Crystal  Symmetry  Case  Theory  Remark  Result  observed
L12 Ni₃Ge  -  4 GPa  GGA-PBE  -  atomic volume 11.3 A^3/atom  -
tetragonal Au₂LaB₂  I4/mmm  -  GGA-PBEsol  doubtful: the cell is unstable against strain in DFT  elastic stiffness coefficient c11 87.31 GPa; elastic stiffness coefficient c12 222.3 GPa; elastic stiffness coefficient c13 118.0 GPa; elastic stiffness coefficient c33 219.7 GPa; elastic stiffness coefficient c44 60.85 GPa  -
trigonal ZnSiN₂  P3m1  -  PBE+D3(BJ)  -  CBM effective mass 0.26 m_0  -
NaNO2  Imm2  +0.5% biaxial strain in the (010) plane  r²SCAN  -  unit-cell edge length b 5.370 angstrom; c lattice constant 5.525 angstrom; theoretical density 2.223 g/cm^3; mean distance to the closest neighbouring atom 1.556 angstrom; relative change in the (010) interplanar spacing -0.258 %  NaNO2 (Imm2): a = 3.518, b = 5.382, c = 5.535 Å (120 K, on the paper's own axes); unstrained NaNO2 (body-centered orthorhombic, Imm2): density 2.168 g/cm³